DFT results

In2GaAlO6 [P-6m2], +2% uniaxial strain along [0001] by HSE06@PBE => theoretical band-gap energy 3.13 eV
zirconium oxide [No. 29] by r2SCAN => theoretical band-gap energy 4.43 eV [experiment: ZrO2 (phase not stated): band gap 5.8 eV (gate oxide)]
WSeTe [No. 164], under biaxial strain of +2% in the (0001) plane, other dimensions fixed by HSE06@PBE => theoretical band-gap energy 1.02 eV
TaWMo2P4 [No. 38], (001) plane strained biaxially by +2% by r2SCAN => theoretical band-gap energy 0.00 eV
Sn2F3I [No. 63], +1% uniaxial deformation along [100], cell otherwise fixed by RPBE => theoretical band-gap energy 2.41 eV
GaAlInP3 [No. 8] by PBEsol0 => theoretical band-gap energy 2.75 eV
Al3P2As [No. 156], (0001) plane strained biaxially by -2.4% by HSE06@PBE => theoretical band-gap energy 1.74 eV
Ti3Pt2CuAl6 [No. 44], (010) plane strained biaxially by +1% by LDA => theoretical band-gap energy 0.00 eV
Hf3SiO8 [No. 10], at 3 GPa by HSE06 => theoretical band-gap energy 4.64 eV
Ge3SiO8 [P2], +1.5% uniaxial strain along [100] by HSE06@PBE => theoretical band-gap energy 3.88 eV
ordered WSe1.5S0.5, ultrathin sheet by HSE06@PBE => theoretical band-gap energy 2.19 eV
vacancy-ordered double perovskite rubidium hexabromostannate(IV), at 1 GPa by optB86b-vdW => theoretical band-gap energy 0.97 eV
YH3 [Fm-3m], +2.4% biaxial strain in the (001) plane by PBEsol => theoretical band-gap energy 0.00 eV [experiment: unstrained YH3 (hexagonal, P-3c1): optical gap 2.63 eV]
ZrPtS4 [P2/c], at 2 GPa by PBE+D3(BJ) => theoretical band-gap energy 0.66 eV
ordered AlAs0.5Sb0.5 [No. 160] by r2SCAN => theoretical band-gap energy 0.79 eV
InGaAl2P4 [P3m1] by PBE0 => theoretical band-gap energy 2.63 eV
ZnMn2S4 [Fd-3m] by r2SCAN => theoretical band-gap energy 0.00 eV
ordered In0.75Ga0.25P [No. 215], [110] axis strained uniaxially by -3.6% by PBE0@PBE => theoretical band-gap energy 2.17 eV [experiment: In0.75Ga0.25P (P63mc): band gap 1.6 eV (nanostructure, 10 K, photoluminescence assigned to band-to-band emission)]
ordered PbGeSe1.5Te1.5 [No. 8], under biaxial strain of +3% in the (001) plane, other dimensions fixed by LDA => theoretical band-gap energy 0.00 eV
α-quartz germanium oxide by HSE06 => theoretical band-gap energy 5.34 eV [experiment: band gap 6.6 eV (hexagonal, quartz type)]
TlGaS2, sheet by HSE06@PBE => theoretical band-gap energy 2.08 eV
HfZrS4 [P-4m2] by GW (G0W0@PBE) => theoretical band-gap energy 1.30 eV
ordered Sc0.5Ga0.5N [No. 166] by PBE => theoretical band-gap energy 1.45 eV
CoCuIn2 [No. 187], at 3 GPa by PBEsol => theoretical band-gap energy 0.00 eV